PtAs2 in Pa-3 was studied in RPBE, where its elastic stiffness c33 equals 274 GPa, its elastic stiffness c44 equals 64.1 GPa and its elastic stiffness c66 equals 64.1 GPa.
α-Zr was studied in r²SCAN+D4, where its volume per atom equals 23.4 A^3/atom. In the lab, it shows a volume of 23.28 Å³/atom (diffraction).
Within r2SCAN, orthorhombic CsPbBr3 in Pnma is found to have an atomization energy per atom of 2.99 eV per atom.
α-MoSi2 in I4/mmm was studied in PBE, where its ΔEf equals -0.49 eV per atom. Measurements on MoSi2 (I4/mmm) find a formation enthalpy of -131.4 kJ/mol (298 K).
Within PBEsol, at 300 K with vibrations, on the crystal relaxed again in that, hcp Hf is found to have a volume per atom of 21.7 A^3/atom. In experiments on it, the volume is 22.35 Å³/atom (diffraction).
Within BLYP, K3SmAs2S8 in C2/c is found to have a volume per atom of 32.1 A^3/atom. Experiment gives it a volume of 27.49 Å³/atom (220 K, diffraction).
Within vdW-DF2, matlockite-type BiOI is found to have a ΔEf of -1.04 eV per atom.
Within PBE+U, cubic TlMnCl3 is found to have a cell parameter a of 5.105 Å. When it is measured, a = 5.025 Å (G0, cubic perovskite, 297 K).
wurtzite BeO in P63mc was studied in B3LYP, where its computed direct band gap equals 10.06 eV. Experimentally, BeO (P63mc) has a band gap of 10.4 eV.
hexagonal close-packed Tc was studied in PBE0, where its elastic stiffness c33 equals 659 GPa, its elastic stiffness c44 equals 93.1 GPa and its elastic stiffness c66 equals 161 GPa.
CsCl-type LaAg in Pm-3m was studied in HSE06+D3, where its ΔEf equals -0.24 eV per atom.
CsSCN in Pnma was studied in r²SCAN+rVV10, where its atomization energy per atom equals 4.67 eV per atom.
Within MS2, rhombohedral Sm is found to have a cell parameter a of 3.587 Å and a unit-cell edge length c of 25.853 Å. In experiments on it, a = 3.62, c = 26.249 Å (rhombohedral, Sm type, hexagonal axes).
In4(P2S6)3 in P21/c was studied in HSE06, where its volume per atom equals 25.4 A^3/atom. Experimentally, it has a volume of 22.39 Å³/atom (diffraction).
Within r²SCAN0, orthorhombic CaZrO3 in Pnma is found to have an elastic stiffness c33 of 285 GPa, an elastic stiffness c44 of 90.1 GPa and an elastic stiffness c66 of 102 GPa.
Mn3Al2Si3O12 in Ia-3d was studied in LDA, where its orientation-averaged shear modulus G equals 88.0 GPa, its E (polycrystalline average) equals 227 GPa, its Poisson's ratio (polycrystalline average) equals 0.292, its elastic stiffness c11 equals 307 GPa, its elastic stiffness c12 equals 120 GPa and its elastic stiffness c13 equals 120 GPa. Experimentally, it has a shear modulus of 96.3 GPa (Brillouin scattering), a Poisson's ratio of 0.274 (garnet, 298 K, Hill average from single-crystal constants, resonance), a C11 of 309.5 GPa (spessartite, garnet, single crystal, 298 K, 95 mol% spessartite) and a C12 of 113.5 GPa (spessartite, garnet, single crystal, 298 K, 95 mol% spessartite).
Within BLYP, Tl2O in R-3m (remark: it relaxed far from the starting structure) is found to have a cell parameter a of 3.731 Å and a unit-cell edge length c of 73.736 Å. Experiment gives it a = 3.516, c = 37.67 Å (trigonal).
Within vdW-DF2, cubic Laves phase GdFe2 is found to have a net magnetization of 1.17 μB per atom. As measured, it has a saturation moment per atom of 1.12 μB (C15).
Within HSE06, trirutile CoTa2O6 is found to have a computed energy band gap of 3.97 eV. Experimentally, it has an optical gap of 3.22 eV (taking the gap as direct, at an unstated temperature, by diffuse reflectance, on a powder).
Within vdW-DF-cx, Li2WO3(TeO3) in P2_1/c is found to have a cell parameter a of 5.376 Å, a lattice parameter b of 12.907 Å, a unit-cell edge length c of 8.534 Å and a beta of 125.06 degrees.
Within revTPSS, Cs3As in P6_3cm is found to have a computed direct band gap of 0.14 eV.
Within rVV10, CaTa4O11 in P6_322 is found to have a cell parameter a of 6.299 Å and a unit-cell edge length c of 12.415 Å. In the lab, CaTa4O11 (P6322) shows a = 6.217, c = 12.271 Å (diffraction).
Within HSE06, Ca5(BO3)3F in Cm is found to have a cell parameter a of 8.131 Å, a lattice parameter b of 16.078 Å, a unit-cell edge length c of 3.541 Å and a beta of 100.79 degrees. As measured, Ca5(BO3)3F (Cm) has a = 8.129, b = 16.051, c = 3.539 Å (diffraction structure determination, on the paper's own axes).
Ba2HgS5 in Pnma was studied in PBE0, where its computed energy band gap equals 3.44 eV.